Simulation summary

Crystal, Symmetry, Case, Theory, Remark, Result, experimental value
Ca2N (dicalcium nitride), R-3m, "oxygen-for-nitrogen substitution (O_{N}), substitution level 1/16", DFT (PBEsol), -, electronic density of states near the Fermi level (within about 0.4 eV) 0.316 states/eV per atom, -
tetragonal lanthanum niobate, -, -, DFT (r2SCAN), -, atomic volume 14.1 Å³/atom, LaNbO4 (C2/c): volume = 13.85 Å³/atom (diffraction)
AsP3, -, "selenium-for-arsenic substitution (Se_{As}) in a sheet, substitution level 1/12", r²SCAN+rVV10, -, net spin magnetic moment per cell 1 μB; largest single-site spin moment (m_max) 0.366 μB, -
CsRbPdSe2, Imm2, "(010) surface plane, film 19.0 angstroms in thickness", HSE12, -, electron affinity (EA) 3.13 eV, -
SrP, P-62m, "silicon-for-phosphorus substitution (Si_{P}) (site 1 of 2), substitution level 1/18", DFT (PBEsol), -, calculated energy gap between occupied and unoccupied states 0.000 eV, -
BaSeS, Cmcm, "atomically thin sheet, 2 monolayers", HSEsol, -, calculated band gap Eg 1.93 eV, -
ordered Cd0.25Hg0.25Zn0.5Te, Cm, "(010) surface plane, film 11.1 angstroms in thickness", r²SCAN+D3(BJ)-ATM, -, surface energy 0.30 J m⁻², -
MgIr2In, Fm-3m, -, MACE-MPA-0 (machine-learned potential), -, ΔEf -0.23 eV/atom, -
ordered Ga0.25Al0.75As0.5Sb0.5, Cm, -, TM, -, atomic volume 25.6 Å³/atom, -
ZnCd3SSe2Te, Amm2, -, DFT (r2SCAN), -, G_Hill 17.26 GPa; Young's modulus E in the Hill approximation 46.51 GPa; highest zone-center phonon frequency of the computed cell 244.7 cm⁻¹; excess enthalpy over a mechanical mixture of Amm2 Cd4SSe2Te and Amm2 Zn4SSe2Te 45.60 meV per atom; isotropic Poisson ratio (VRH) 0.347; vL (polycrystal) 3.698 km/s, -
Nb4NiInC2, P-6m2, "iron-for-nickel substitution (Fe_{Ni}), substitution level 1/4", DFT (PBEsol), -, substitutional energy 0.46 eV, -
GdB2, -, "(11-20) film, about 8 Å thick, with Y for the outermost Gd", DFT (PBEsol), -, electronic density of states near the Fermi level (within about 0.2 eV) 0.414 states/eV per atom; spin polarisation in the vicinity of the Fermi level -23.90 %; largest single-site spin moment (m_max) 6.990 μB, -
Sc3BiSe4S2, P21/m, -, PET-OMat-S (machine-learned potential), -, G_Hill 24.45 GPa; Young's modulus E in the Hill approximation 63.74 GPa; highest zone-center phonon frequency of the computed cell 299.4 cm⁻¹; excess enthalpy over a mechanical mixture of P21/m Sc3BiS6 and P21/m Sc3BiSe6 9.497 meV per atom; isotropic Poisson ratio (VRH) 0.303; vL (polycrystal) 4.100 km/s, -
ordered SrMn2Si1.5Ge0.5, Amm2, -, SevenNet-l3i5 (machine-learned potential), doubtful: it relaxed to a cell whose proportions differ from the given one's by over 8%, atomic volume 18.2 Å³/atom, -
Y2MnGa3, P63/mmc, "(10-10) surface plane, film 9.5 angstroms in thickness", PBEsol+DMFT, -, highest long-lived on-site d-electron moment in the paramagnetic (PM) phase 3.271 μB; largest instantaneous d-electron local moment 3.483 μB, -
In6GaPAs6, Imm2, "Mg substituting for In (site 4 of 6), 1 in 12", DFT (LDA), doubtful, net spin magnetic moment per cell 0.000 μB; largest single-site spin moment (m_max) 0.000 μB, -